Calculated properties

In the lab, CuInO2 (R-3m) shows a = 3.29, c = 17.39 Å (3-layer polytype, powder). According to PBEsol, delafossite CuInO2 has a ρ of 6.380 g/cm^3, a mean distance to the closest neighbouring atom of 1.915 Å, a lattice constant a of 3.310 Å, a lattice constant c of 17.31 Å and an average In-site bond length (6 nearest neighbors) of 2.186 Å.
At the PBE level, B20 PtAl (P2_13) (remark: doubtful) shows a density of states N(E) averaged over approximately EF ± 0.2 eV of 0.182 states/eV per atom.